Relaxed structures from a DFT study of Cr on Mo's site in MoTe2 (P63/mmc)

They can include metastable forms and reference structures, such as a clean host or a free molecule. Learned potentials proposed many of the starting structures, and made any amorphous part.

A periodic cell (CrMo37Te76, charge -2, net moment 2 μB), relaxed in r2SCAN+rVV10:
114
Lattice="-12.3977 -9.2029 0 -14.1688 6.1353 0 -7.0844 0 -14.1809" pbc="T T T"
Te -21.244 -1.995 -12.451
Te -17.706 -2.006 -12.456
Te -10.648 -2.046 -12.47
Te -12.4 1.012 -12.47
Te -17.667 4.082 -12.455
Te -17.677 -8.191 -12.401
Te -26.538 -5.122 -12.419
Te -23.006 -5.103 -12.431
Te -19.479 -5.079 -12.398
Te -15.952 -5.119 -12.414
Te -28.294 -2.061 -12.447
Te -24.772 -2.036 -12.429
Te -14.166 -2.043 -12.413
Te -26.571 1.019 -12.431
Te -19.47 1.049 -12.423
Te -15.924 1.028 -12.436
Te -23.03 1.053 -12.421
Te -21.242 4.107 -12.427
Te -8.789 1.061 -12.314
Mo -15.852 -7.183 -10.636
Cr -19.332 -7.077 -10.636
Mo -28.316 -4.091 -10.636
Mo -24.771 -4.079 -10.636
Mo -14.164 -4.098 -10.634
Mo -21.293 -3.994 -10.637
Mo -17.692 -3.998 -10.637
Mo -8.912 -1.121 -10.635
Mo -26.546 -1.03 -10.635
Mo -23.005 -0.996 -10.636
Mo -19.464 -1.005 -10.637
Mo -15.951 -1.005 -10.635
Mo -12.375 -1.005 -10.635
Mo -14.147 2.013 -10.635
Mo -24.826 2.07 -10.635
Mo -21.246 2.065 -10.635
Mo -17.676 2.06 -10.636
Mo -10.732 2.057 -10.636
Mo -19.414 5.037 -10.636
Te -8.787 1.062 -8.958
Te -17.677 -8.192 -8.872
Te -19.479 -5.079 -8.876
Te -15.954 -5.119 -8.858
Te -14.166 -2.043 -8.856
Te -14.141 4.082 -8.853
Te -23.005 -5.102 -8.841
Te -12.401 -5.117 -8.838
Te -28.295 -2.06 -8.825
Te -24.77 -2.036 -8.842
Te -21.243 -1.996 -8.824
Te -17.707 -2.008 -8.817
Te -10.648 -2.047 -8.801
Te -19.468 1.047 -8.849
Te -15.924 1.028 -8.836
Te -12.398 1.012 -8.801
Te -23.029 1.052 -8.849
Te -21.241 4.107 -8.844
Te -17.667 4.082 -8.818
Te -19.482 -7.158 -5.348
Te -15.939 -7.157 -5.347
Te -12.397 -7.158 -5.341
Te -24.798 -4.09 -5.343
Te -21.255 -4.088 -5.346
Te -17.71 -4.09 -5.347
Te -14.17 -4.089 -5.344
Te -10.628 -4.091 -5.342
Te -23.026 -1.022 -5.341
Te -19.482 -1.021 -5.342
Te -15.938 -1.023 -5.341
Te -12.399 -1.025 -5.341
Te -8.855 -1.021 -5.348
Te -5.312 -1.022 -5.345
Te -21.256 2.043 -5.345
Te -17.712 2.046 -5.341
Te -14.169 2.048 -5.342
Te -10.623 2.045 -5.35
Te -15.939 5.112 -5.342
Mo -14.17 -8.18 -3.545
Mo -23.026 -5.113 -3.546
Mo -19.482 -5.112 -3.549
Mo -15.941 -5.113 -3.545
Mo -12.399 -5.112 -3.543
Mo -8.857 -5.114 -3.543
Mo -24.796 -2.046 -3.542
Mo -21.254 -2.044 -3.544
Mo -17.711 -2.046 -3.545
Mo -14.171 -2.047 -3.542
Mo -10.626 -2.046 -3.545
Mo -7.085 -2.047 -3.548
Mo -19.484 1.023 -3.544
Mo -15.94 1.023 -3.544
Mo -12.397 1.024 -3.548
Mo -8.855 1.023 -3.548
Mo -5.312 1.024 -3.547
Mo -17.711 4.092 -3.543
Mo -14.17 4.091 -3.541
Te -8.853 -1.022 -1.75
Te -15.939 -7.157 -1.744
Te -12.398 -7.158 -1.743
Te -24.795 -4.091 -1.743
Te -21.252 -4.092 -1.749
Te -17.711 -4.091 -1.746
Te -14.168 -4.092 -1.743
Te -10.628 -4.091 -1.743
Te -7.086 -4.09 -1.746
Te -23.026 -1.024 -1.742
Te -19.481 -1.022 -1.747
Te -15.941 -1.021 -1.745
Te -12.396 -1.021 -1.748
Te -5.316 -1.022 -1.748
Te -17.711 2.046 -1.747
Te -14.167 2.044 -1.744
Te -10.626 2.045 -1.749
Te -7.083 2.046 -1.749
Te -15.94 5.117 -1.741

A periodic cell (CrMo37Te76, charge -1, net moment 1 μB), relaxed in r2SCAN+rVV10 with forces of up to 0.13 eV/Å left:
114
Lattice="-12.3977 -9.2029 0 -14.1688 6.1353 0 -7.0844 0 -14.1809" pbc="T T T"
Te -28.311 -2.076 -12.455
Te -21.253 -2.057 -12.451
Te -17.721 -2.058 -12.452
Te -12.435 0.99 -12.453
Te -17.72 -8.17 -12.373
Te -19.486 -5.163 -12.38
Te -26.574 -5.139 -12.423
Te -23.036 -5.137 -12.433
Te -15.937 -5.134 -12.435
Te -24.787 -2.066 -12.431
Te -14.185 -2.067 -12.421
Te -10.651 -2.069 -12.44
Te -26.572 0.997 -12.428
Te -23.032 1.011 -12.43
Te -19.491 1.009 -12.424
Te -15.957 1.002 -12.436
Te -8.871 1.019 -12.38
Te -21.263 4.083 -12.434
Te -17.709 4.073 -12.446
Cr -19.507 -7.207 -10.636
Mo -15.846 -7.171 -10.636
Mo -28.347 -4.103 -10.636
Mo -24.796 -4.111 -10.637
Mo -21.305 -4.064 -10.637
Mo -17.665 -4.059 -10.636
Mo -14.173 -4.117 -10.634
Mo -26.56 -1.059 -10.636
Mo -19.488 -1.05 -10.637
Mo -8.89 -1.086 -10.635
Mo -23.013 -1.038 -10.637
Mo -15.97 -1.035 -10.636
Mo -12.409 -1.034 -10.635
Mo -24.81 2.028 -10.635
Mo -21.265 2.039 -10.635
Mo -17.713 2.036 -10.636
Mo -14.185 2.005 -10.636
Mo -10.726 2.025 -10.636
Mo -19.47 5.055 -10.636
Te -17.719 -8.17 -8.899
Te -19.486 -5.163 -8.894
Te -8.87 1.021 -8.891
Te -14.175 4.065 -8.851
Te -23.036 -5.136 -8.839
Te -15.938 -5.135 -8.837
Te -12.402 -5.14 -8.841
Te -28.312 -2.076 -8.816
Te -24.785 -2.066 -8.842
Te -21.253 -2.057 -8.823
Te -17.723 -2.057 -8.821
Te -14.186 -2.066 -8.848
Te -10.651 -2.068 -8.829
Te -23.031 1.01 -8.842
Te -19.49 1.008 -8.848
Te -15.956 1.003 -8.837
Te -12.435 0.991 -8.818
Te -21.261 4.083 -8.837
Te -17.709 4.074 -8.825
Te -19.482 -7.158 -5.343
Te -15.94 -7.157 -5.342
Te -12.396 -7.158 -5.342
Te -24.797 -4.089 -5.341
Te -21.254 -4.089 -5.344
Te -17.711 -4.091 -5.343
Te -14.168 -4.088 -5.343
Te -10.626 -4.09 -5.342
Te -23.024 -1.022 -5.341
Te -19.482 -1.021 -5.343
Te -15.938 -1.022 -5.341
Te -12.398 -1.024 -5.34
Te -8.855 -1.02 -5.344
Te -5.312 -1.02 -5.345
Te -21.254 2.045 -5.343
Te -17.711 2.046 -5.343
Te -14.17 2.048 -5.341
Te -10.626 2.045 -5.343
Te -15.939 5.112 -5.341
Mo -14.167 -8.179 -3.546
Mo -23.025 -5.111 -3.545
Mo -19.482 -5.112 -3.547
Mo -15.938 -5.112 -3.546
Mo -12.397 -5.112 -3.546
Mo -8.854 -5.112 -3.545
Mo -24.795 -2.044 -3.545
Mo -21.252 -2.044 -3.545
Mo -17.71 -2.045 -3.547
Mo -14.169 -2.046 -3.543
Mo -10.625 -2.045 -3.545
Mo -7.084 -2.044 -3.548
Mo -19.482 1.024 -3.546
Mo -15.94 1.024 -3.545
Mo -12.398 1.023 -3.546
Mo -8.855 1.023 -3.545
Mo -5.313 1.023 -3.545
Mo -17.711 4.092 -3.545
Mo -14.168 4.092 -3.542
Te -17.711 -4.09 -1.75
Te -15.94 -7.157 -1.749
Te -12.397 -7.157 -1.749
Te -24.795 -4.087 -1.745
Te -21.253 -4.09 -1.75
Te -14.167 -4.092 -1.746
Te -10.626 -4.092 -1.748
Te -7.083 -4.089 -1.749
Te -23.025 -1.023 -1.748
Te -19.481 -1.021 -1.75
Te -15.941 -1.021 -1.748
Te -12.397 -1.022 -1.748
Te -8.854 -1.022 -1.749
Te -5.315 -1.023 -1.749
Te -17.711 2.047 -1.749
Te -14.168 2.046 -1.747
Te -10.628 2.046 -1.75
Te -7.085 2.047 -1.749
Te -15.941 5.116 -1.746

A periodic cell (CrMo37Te76, net moment 2 μB), relaxed in r2SCAN+rVV10:
114
Lattice="-12.3977 -9.2029 0 -14.1688 6.1353 0 -7.0844 0 -14.1809" pbc="T T T"
Te -17.725 -2.054 -12.452
Te -21.267 -2.019 -12.473
Te -12.444 0.996 -12.473
Te -17.678 -8.215 -12.445
Te -26.58 -5.132 -12.434
Te -23.048 -5.119 -12.434
Te -15.946 -5.132 -12.441
Te -28.322 -2.06 -12.439
Te -14.183 -2.06 -12.42
Te -24.799 -2.048 -12.434
Te -10.646 -2.049 -12.446
Te -26.576 1.016 -12.44
Te -23.042 1.027 -12.429
Te -19.494 1.007 -12.427
Te -15.955 1.005 -12.439
Te -21.259 4.082 -12.441
Te -17.708 4.063 -12.443
Te -19.512 -5.164 -12.347
Te -8.844 1.048 -12.344
Cr -19.327 -7.265 -10.639
Mo -15.912 -7.177 -10.638
Mo -28.345 -4.105 -10.638
Mo -24.811 -4.098 -10.639
Mo -17.678 -4.064 -10.639
Mo -14.177 -4.118 -10.636
Mo -21.333 -3.995 -10.639
Mo -19.499 -1.053 -10.638
Mo -8.875 -1.085 -10.636
Mo -26.562 -1.024 -10.637
Mo -23.021 -1.024 -10.638
Mo -15.968 -1.032 -10.637
Mo -12.403 -1.014 -10.636
Mo -24.82 2.048 -10.636
Mo -21.262 2.044 -10.637
Mo -17.712 2.026 -10.638
Mo -14.18 2.019 -10.637
Mo -10.766 2.035 -10.637
Mo -19.47 5.074 -10.638
Te -19.512 -5.163 -8.932
Te -14.184 -2.061 -8.853
Te -8.843 1.052 -8.932
Te -17.679 -8.215 -8.831
Te -23.048 -5.117 -8.843
Te -15.948 -5.132 -8.835
Te -12.406 -5.12 -8.833
Te -28.323 -2.059 -8.837
Te -17.726 -2.054 -8.825
Te -24.799 -2.049 -8.843
Te -21.267 -2.019 -8.804
Te -10.647 -2.05 -8.827
Te -23.04 1.025 -8.845
Te -19.491 1.006 -8.848
Te -15.955 1.006 -8.836
Te -12.444 0.997 -8.801
Te -21.256 4.083 -8.833
Te -17.707 4.063 -8.834
Te -14.181 4.072 -8.842
Te -19.481 -7.158 -5.343
Te -15.939 -7.157 -5.342
Te -12.398 -7.158 -5.344
Te -24.796 -4.09 -5.343
Te -21.252 -4.089 -5.346
Te -17.712 -4.092 -5.346
Te -14.169 -4.088 -5.343
Te -10.626 -4.09 -5.344
Te -23.026 -1.021 -5.343
Te -19.481 -1.02 -5.343
Te -15.939 -1.022 -5.342
Te -12.397 -1.025 -5.341
Te -8.854 -1.02 -5.345
Te -5.311 -1.022 -5.342
Te -21.254 2.045 -5.343
Te -17.711 2.047 -5.343
Te -14.17 2.047 -5.343
Te -10.624 2.044 -5.347
Te -15.94 5.113 -5.342
Mo -14.168 -8.179 -3.545
Mo -23.025 -5.113 -3.549
Mo -19.482 -5.113 -3.547
Mo -15.941 -5.111 -3.546
Mo -12.398 -5.112 -3.547
Mo -8.857 -5.112 -3.545
Mo -24.796 -2.045 -3.546
Mo -21.254 -2.044 -3.548
Mo -17.712 -2.046 -3.547
Mo -14.17 -2.045 -3.544
Mo -10.625 -2.046 -3.546
Mo -7.085 -2.045 -3.547
Mo -19.483 1.024 -3.546
Mo -15.941 1.023 -3.546
Mo -12.398 1.024 -3.548
Mo -8.856 1.023 -3.546
Mo -5.313 1.024 -3.545
Mo -17.71 4.091 -3.543
Mo -14.171 4.091 -3.544
Te -21.254 -4.09 -1.752
Te -19.482 -1.022 -1.75
Te -12.395 -1.021 -1.75
Te -10.627 2.046 -1.75
Te -15.938 -7.156 -1.747
Te -12.396 -7.157 -1.748
Te -24.794 -4.091 -1.749
Te -17.71 -4.09 -1.749
Te -14.166 -4.091 -1.747
Te -10.628 -4.092 -1.746
Te -7.084 -4.09 -1.749
Te -23.025 -1.023 -1.749
Te -15.942 -1.022 -1.748
Te -8.854 -1.023 -1.749
Te -5.314 -1.023 -1.749
Te -17.71 2.046 -1.748
Te -14.168 2.045 -1.749
Te -7.084 2.046 -1.749
Te -15.939 5.117 -1.744

A periodic cell (CrMo17Te36, net moment 2 μB), relaxed in r2SCAN+rVV10 with forces of up to 0.16 eV/Å left:
54
Lattice="10.6266 0 0 5.3133 9.2029 0 0 0 14.1809" pbc="T T T"
Te 5.32 0.996 1.699
Te 8.863 7.165 1.72
Te 12.38 7.179 1.704
Te 1.764 1.045 1.821
Te 8.832 1.012 1.771
Te 3.54 4.089 1.765
Te 7.09 4.087 1.761
Te 10.643 4.06 1.822
Te 5.312 7.161 1.757
Mo 3.662 2.02 3.548
Mo 7.012 2.026 3.548
Cr 10.531 1.972 3.547
Mo 5.308 5.098 3.548
Mo 8.827 5.156 3.547
Mo 12.44 5.213 3.549
Mo 7.108 8.127 3.548
Mo 14.128 8.133 3.548
Mo 10.623 8.184 3.549
Te 1.765 1.045 5.274
Te 8.833 1.011 5.325
Te 3.541 4.088 5.331
Te 7.091 4.086 5.335
Te 10.642 4.058 5.273
Te 5.314 7.16 5.339
Te 5.32 0.995 5.399
Te 8.864 7.163 5.375
Te 12.381 7.178 5.393
Te 3.54 2.044 8.846
Te 7.084 2.045 8.848
Te 10.625 2.043 8.846
Te 5.312 5.112 8.848
Te 8.856 5.11 8.844
Te 12.397 5.11 8.845
Te 7.082 8.181 8.844
Te 14.169 8.18 8.846
Te 10.625 8.179 8.851
Mo 1.775 1.027 10.64
Mo 5.318 1.03 10.64
Mo 8.862 1.027 10.64
Mo 3.547 4.096 10.64
Mo 7.091 4.096 10.64
Mo 10.632 4.094 10.64
Mo 5.319 7.165 10.64
Mo 8.857 7.161 10.639
Mo 12.406 7.159 10.639
Te 3.541 2.044 12.433
Te 7.085 2.044 12.432
Te 10.626 2.043 12.434
Te 5.313 5.112 12.432
Te 8.857 5.11 12.435
Te 12.397 5.11 12.435
Te 7.083 8.181 12.436
Te 10.626 8.177 12.428
Te 14.169 8.179 12.434

A periodic cell (CrMo17Te36, charge +1, net moment 3 μB), relaxed in HSE06:
54
Lattice="10.6266 0 0 5.3133 9.2029 0 0 0 14.1809" pbc="T T T"
Te 5.334 1 1.737
Te 8.88 7.148 1.711
Te 12.377 7.18 1.73
Te 1.758 0.966 1.829
Te 8.914 1.018 1.827
Te 3.496 4.052 1.798
Te 7.08 4.078 1.759
Te 10.607 4.165 1.75
Te 5.308 7.104 1.761
Mo 3.602 1.966 3.544
Mo 7.046 2.05 3.544
Cr 10.633 2.198 3.544
Mo 5.299 5.07 3.544
Mo 8.813 5.151 3.544
Mo 12.365 5.188 3.544
Mo 7.126 8.03 3.543
Mo 14.147 8.075 3.544
Mo 10.626 8.181 3.544
Te 1.76 0.965 5.26
Te 8.915 1.016 5.262
Te 3.497 4.05 5.29
Te 7.08 4.077 5.329
Te 10.607 4.163 5.338
Te 5.309 7.103 5.326
Te 5.335 0.999 5.351
Te 8.88 7.148 5.377
Te 12.379 7.178 5.358
Te 3.539 2.024 8.864
Te 7.085 2.027 8.866
Te 10.626 2.027 8.868
Te 5.307 5.092 8.87
Te 8.853 5.094 8.868
Te 12.396 5.096 8.866
Te 7.082 8.162 8.867
Te 10.626 8.165 8.872
Te 14.168 8.163 8.866
Mo 1.774 1.007 10.637
Mo 5.316 1.014 10.637
Mo 8.859 1.009 10.637
Mo 3.54 4.072 10.637
Mo 7.086 4.074 10.637
Mo 10.629 4.077 10.637
Mo 5.314 7.143 10.637
Mo 8.855 7.144 10.637
Mo 12.404 7.144 10.637
Te 3.539 2.025 12.41
Te 7.085 2.027 12.408
Te 10.626 2.027 12.407
Te 5.307 5.092 12.405
Te 8.853 5.094 12.405
Te 12.395 5.096 12.408
Te 7.082 8.162 12.408
Te 10.627 8.165 12.402
Te 14.168 8.163 12.408

A periodic cell (CrMo17Te36, charge +1, net moment 1 μB), relaxed in HSE06 with forces of up to 0.13 eV/Å left:
54
Lattice="10.6266 0 0 5.3133 9.2029 0 0 0 14.1809" pbc="T T T"
Te 5.332 0.998 1.749
Te 8.87 7.152 1.739
Te 12.393 7.173 1.746
Te 1.774 0.976 1.798
Te 8.877 1.016 1.795
Te 3.516 4.065 1.794
Te 7.075 4.08 1.762
Te 10.608 4.103 1.79
Te 5.31 7.129 1.757
Mo 3.583 1.981 3.544
Mo 7.048 2.049 3.544
Cr 10.626 2.055 3.544
Mo 5.306 5.094 3.545
Mo 8.822 5.139 3.545
Mo 12.368 5.163 3.545
Mo 7.1 8.098 3.545
Mo 14.167 8.117 3.545
Mo 10.636 8.175 3.545
Te 1.776 0.975 5.292
Te 5.333 0.998 5.34
Te 8.877 1.016 5.295
Te 3.517 4.064 5.295
Te 7.075 4.079 5.327
Te 10.608 4.101 5.299
Te 5.31 7.128 5.332
Te 12.393 7.171 5.344
Te 8.87 7.15 5.35
Te 3.539 2.027 8.864
Te 7.084 2.03 8.866
Te 10.626 2.03 8.868
Te 5.308 5.094 8.869
Te 8.854 5.097 8.865
Te 12.395 5.098 8.865
Te 7.083 8.165 8.867
Te 10.626 8.166 8.87
Te 14.169 8.165 8.866
Mo 1.774 1.01 10.637
Mo 5.316 1.015 10.636
Mo 8.859 1.012 10.636
Mo 3.541 4.076 10.636
Mo 7.087 4.077 10.636
Mo 10.629 4.081 10.636
Mo 5.315 7.146 10.637
Mo 8.856 7.146 10.636
Mo 12.403 7.146 10.637
Te 3.54 2.029 12.408
Te 7.084 2.03 12.407
Te 10.625 2.031 12.405
Te 5.308 5.095 12.404
Te 8.854 5.098 12.406
Te 12.394 5.099 12.408
Te 7.082 8.165 12.408
Te 10.626 8.167 12.402
Te 14.168 8.166 12.407

A periodic cell (CrMo17Te36, net moment 2 μB), relaxed in HSE06 with forces of up to 0.11 eV/Å left:
54
Lattice="10.6266 0 0 5.3133 9.2029 0 0 0 14.1809" pbc="T T T"
Te 8.887 7.169 1.703
Te 12.377 7.168 1.734
Te 1.745 0.999 1.833
Te 5.311 1.016 1.755
Te 8.896 1.027 1.837
Te 3.533 4.088 1.782
Te 7.098 4.098 1.765
Te 10.616 4.155 1.764
Te 5.319 7.143 1.768
Mo 3.581 2.037 3.542
Mo 7.037 2.057 3.542
Cr 10.646 2.187 3.543
Mo 5.321 5.103 3.542
Mo 8.829 5.191 3.542
Mo 12.399 5.172 3.542
Mo 7.154 8.055 3.542
Mo 14.133 8.089 3.542
Mo 10.615 8.17 3.542
Te 8.896 1.026 5.247
Te 1.746 0.998 5.252
Te 5.312 1.016 5.329
Te 3.533 4.088 5.302
Te 7.099 4.097 5.318
Te 10.616 4.154 5.32
Te 5.319 7.142 5.316
Te 8.887 7.168 5.38
Te 12.378 7.168 5.35
Te 3.539 2.042 8.859
Te 7.085 2.042 8.86
Te 10.626 2.042 8.861
Te 5.311 5.108 8.863
Te 8.854 5.109 8.862
Te 12.397 5.109 8.86
Te 7.083 8.178 8.861
Te 10.627 8.181 8.865
Te 14.169 8.178 8.86
Mo 1.774 1.024 10.632
Mo 5.316 1.029 10.632
Mo 8.86 1.024 10.632
Mo 3.543 4.089 10.632
Mo 7.088 4.09 10.632
Mo 10.63 4.091 10.632
Mo 5.316 7.159 10.632
Mo 8.858 7.159 10.632
Mo 12.405 7.158 10.632
Te 3.539 2.042 12.405
Te 7.085 2.042 12.405
Te 10.626 2.042 12.403
Te 5.311 5.108 12.401
Te 8.854 5.109 12.402
Te 12.397 5.109 12.403
Te 7.083 8.178 12.403
Te 10.628 8.18 12.398
Te 14.169 8.177 12.403

A periodic cell (CrMo17Te36, charge -1, net moment 1 μB), relaxed in HSE06 with forces of up to 0.12 eV/Å left:
54
Lattice="10.6266 0 0 5.3133 9.2029 0 0 0 14.1809" pbc="T T T"
Te 5.277 0.962 1.702
Te 12.361 7.149 1.75
Te 8.851 7.157 1.723
Te 1.788 0.968 1.776
Te 3.497 4.051 1.811
Te 7.056 4.066 1.794
Te 10.573 4.085 1.799
Te 5.293 7.144 1.78
Te 8.843 1.043 1.852
Mo 3.581 1.943 3.546
Mo 6.909 1.984 3.546
Cr 10.72 2.028 3.545
Mo 5.282 5.1 3.545
Mo 8.787 5.212 3.546
Mo 12.353 5.151 3.546
Mo 7.117 8.109 3.546
Mo 14.113 8.107 3.547
Mo 10.598 8.163 3.546
Te 8.844 1.042 5.24
Te 1.788 0.968 5.315
Te 3.498 4.051 5.28
Te 7.056 4.066 5.297
Te 10.573 4.083 5.292
Te 5.294 7.143 5.312
Te 12.361 7.147 5.343
Te 5.276 0.96 5.39
Te 8.851 7.156 5.369
Te 3.524 2.046 8.865
Te 7.068 2.047 8.864
Te 10.609 2.047 8.863
Te 5.294 5.114 8.863
Te 8.837 5.112 8.864
Te 12.381 5.113 8.862
Te 7.066 8.181 8.864
Te 10.611 8.181 8.868
Te 14.152 8.184 8.861
Mo 1.757 1.027 10.637
Mo 5.3 1.029 10.638
Mo 8.842 1.027 10.637
Mo 3.527 4.095 10.637
Mo 7.069 4.095 10.637
Mo 10.613 4.095 10.637
Mo 5.298 7.163 10.637
Mo 8.84 7.16 10.637
Mo 12.388 7.16 10.637
Te 3.523 2.046 12.411
Te 7.069 2.046 12.411
Te 10.609 2.046 12.41
Te 5.294 5.114 12.411
Te 8.837 5.112 12.41
Te 12.38 5.112 12.412
Te 7.066 8.181 12.41
Te 10.611 8.179 12.406
Te 14.152 8.183 12.412

A periodic cell (CrMo17Te36, charge +1, net moment 1 μB), relaxed in HSE06:
54
Lattice="10.6266 0 0 5.3133 9.2029 0 0 0 14.1809" pbc="T T T"
Te 1.768 0.986 1.85
Te 5.307 0.997 1.814
Te 3.524 4.068 1.84
Te 7.076 4.077 1.828
Te 10.607 4.092 1.845
Te 5.307 7.137 1.827
Te 12.382 7.148 1.811
Te 8.864 7.151 1.791
Te 8.859 1.008 1.851
Mo 3.564 2.012 3.611
Mo 7.038 2.033 3.603
Cr 10.625 2.037 3.592
Mo 5.299 5.091 3.603
Mo 12.387 5.133 3.61
Mo 8.825 5.152 3.602
Mo 7.112 8.107 3.601
Mo 14.143 8.122 3.605
Mo 10.617 8.162 3.602
Te 1.759 0.992 5.34
Te 8.868 1.016 5.335
Te 10.607 4.083 5.344
Te 5.312 0.997 5.381
Te 3.526 4.072 5.364
Te 7.081 4.078 5.367
Te 5.31 7.142 5.369
Te 8.863 7.15 5.405
Te 12.382 7.153 5.386
Te 3.539 2.027 8.814
Te 7.083 2.029 8.815
Te 10.625 2.03 8.82
Te 5.309 5.097 8.818
Te 8.855 5.096 8.815
Te 12.393 5.098 8.814
Te 7.083 8.168 8.816
Te 10.626 8.168 8.82
Te 14.166 8.165 8.815
Mo 1.774 1.012 10.582
Mo 5.316 1.015 10.58
Mo 8.858 1.011 10.58
Mo 3.542 4.078 10.577
Mo 7.088 4.078 10.578
Mo 10.629 4.082 10.58
Mo 5.316 7.15 10.578
Mo 8.857 7.146 10.579
Mo 12.402 7.146 10.58
Te 3.541 2.032 12.356
Te 7.084 2.031 12.356
Te 10.625 2.031 12.355
Te 5.311 5.098 12.351
Te 8.854 5.098 12.354
Te 12.396 5.098 12.355
Te 7.083 8.165 12.355
Te 10.626 8.166 12.352
Te 14.168 8.166 12.356

A periodic cell (CrMo17Te36), relaxed in HSE06:
54
Lattice="10.6266 0 0 5.3133 9.2029 0 0 0 14.1809" pbc="T T T"
Te 1.718 1.031 1.827
Te 5.313 1.008 1.774
Te 8.905 1.038 1.829
Te 10.624 4.029 1.832
Te 3.545 4.077 1.767
Te 7.082 4.08 1.763
Te 5.313 7.135 1.769
Te 8.857 7.146 1.763
Te 12.396 7.144 1.765
Mo 3.544 2.04 3.545
Mo 7.07 2.048 3.545
Cr 10.626 2.032 3.544
Mo 5.311 5.087 3.545
Mo 8.83 5.11 3.546
Mo 12.414 5.106 3.546
Mo 7.082 8.141 3.545
Mo 14.165 8.142 3.545
Mo 10.623 8.155 3.545
Te 1.718 1.031 5.263
Te 5.313 1.008 5.316
Te 8.907 1.038 5.26
Te 10.624 4.031 5.261
Te 3.545 4.076 5.324
Te 7.082 4.08 5.328
Te 5.313 7.134 5.321
Te 8.857 7.146 5.328
Te 12.396 7.144 5.326
Te 3.539 2.029 8.862
Te 7.083 2.03 8.863
Te 10.625 2.03 8.866
Te 5.311 5.098 8.867
Te 8.854 5.098 8.863
Te 12.396 5.097 8.863
Te 7.082 8.166 8.864
Te 10.625 8.166 8.867
Te 14.167 8.167 8.863
Mo 1.774 1.011 10.636
Mo 5.315 1.014 10.636
Mo 8.857 1.011 10.636
Mo 3.542 4.077 10.636
Mo 7.088 4.078 10.636
Mo 10.628 4.08 10.635
Mo 5.315 7.149 10.636
Mo 8.856 7.146 10.636
Mo 12.402 7.146 10.636
Te 3.54 2.029 12.409
Te 7.083 2.029 12.409
Te 10.625 2.03 12.405
Te 5.311 5.097 12.405
Te 8.854 5.097 12.408
Te 12.396 5.096 12.408
Te 7.082 8.166 12.408
Te 10.625 8.165 12.405
Te 14.167 8.166 12.409

A periodic cell (CrMo17Te36), relaxed in HSE06:
54
Lattice="10.6266 0 0 5.3133 9.2029 0 0 0 14.1809" pbc="T T T"
Te 8.87 7.153 1.739
Te 1.768 0.996 1.798
Te 5.312 0.996 1.757
Te 8.865 1.013 1.806
Te 3.535 4.074 1.783
Te 7.086 4.078 1.776
Te 10.616 4.087 1.797
Te 5.314 7.144 1.779
Te 12.385 7.151 1.751
Mo 3.576 2.015 3.545
Mo 7.038 2.028 3.545
Cr 10.633 2.037 3.545
Mo 5.311 5.093 3.545
Mo 12.403 5.141 3.545
Mo 8.829 5.154 3.545
Mo 7.122 8.115 3.545
Mo 14.137 8.123 3.546
Mo 10.623 8.16 3.545
Te 1.769 0.995 5.294
Te 5.313 0.995 5.333
Te 8.865 1.012 5.285
Te 3.535 4.073 5.307
Te 7.087 4.077 5.314
Te 10.616 4.085 5.293
Te 5.315 7.143 5.312
Te 12.385 7.149 5.34
Te 8.871 7.152 5.352
Te 3.539 2.03 8.863
Te 7.083 2.03 8.863
Te 10.625 2.03 8.866
Te 5.311 5.098 8.866
Te 8.854 5.097 8.864
Te 12.395 5.097 8.863
Te 7.082 8.166 8.864
Te 10.625 8.166 8.868
Te 14.167 8.166 8.863
Mo 1.774 1.011 10.636
Mo 5.315 1.015 10.636
Mo 8.857 1.011 10.636
Mo 3.542 4.078 10.636
Mo 7.088 4.078 10.636
Mo 10.628 4.08 10.636
Mo 5.315 7.149 10.636
Mo 8.855 7.145 10.636
Mo 12.402 7.145 10.636
Te 3.54 2.03 12.408
Te 7.083 2.03 12.408
Te 10.625 2.03 12.405
Te 5.311 5.097 12.405
Te 8.854 5.097 12.407
Te 12.395 5.097 12.408
Te 7.082 8.166 12.408
Te 10.625 8.166 12.403
Te 14.167 8.166 12.408

A periodic cell (CrMo17Te36, charge -2, net moment 4 μB), relaxed in HSE06:
54
Lattice="10.6266 0 0 5.3133 9.2029 0 0 0 14.1809" pbc="T T T"
Te 5.302 0.981 1.654
Te 8.885 7.223 1.669
Te 12.363 7.194 1.695
Te 1.814 0.982 1.768
Te 3.506 4.078 1.825
Te 10.606 4.116 1.826
Te 5.309 7.161 1.792
Te 8.876 1.034 1.855
Te 7.135 4.074 1.85
Mo 3.663 1.944 3.542
Mo 6.906 1.917 3.541
Cr 10.768 2.024 3.541
Mo 5.301 5.121 3.542
Mo 12.373 5.263 3.541
Mo 8.879 5.351 3.542
Mo 7.178 8.096 3.542
Mo 14.064 8.09 3.543
Mo 10.616 8.208 3.542
Te 8.876 1.035 5.229
Te 7.135 4.073 5.232
Te 1.815 0.983 5.315
Te 3.505 4.078 5.259
Te 10.606 4.115 5.257
Te 5.31 7.16 5.295
Te 5.302 0.981 5.429
Te 8.885 7.223 5.415
Te 12.363 7.193 5.389
Te 3.538 2.048 8.858
Te 7.085 2.047 8.856
Te 10.624 2.047 8.857
Te 5.311 5.11 8.853
Te 8.852 5.112 8.857
Te 12.394 5.112 8.854
Te 7.077 8.18 8.857
Te 10.624 8.182 8.864
Te 14.168 8.183 8.855
Mo 1.771 1.026 10.632
Mo 5.315 1.032 10.633
Mo 8.857 1.026 10.632
Mo 3.542 4.095 10.632
Mo 7.085 4.094 10.633
Mo 10.627 4.096 10.633
Mo 5.312 7.158 10.632
Mo 8.852 7.16 10.632
Mo 12.403 7.159 10.631
Te 3.537 2.047 12.407
Te 7.086 2.046 12.409
Te 10.624 2.046 12.407
Te 5.31 5.11 12.411
Te 8.851 5.112 12.409
Te 12.395 5.112 12.409
Te 7.077 8.18 12.406
Te 10.625 8.18 12.4
Te 14.168 8.181 12.408
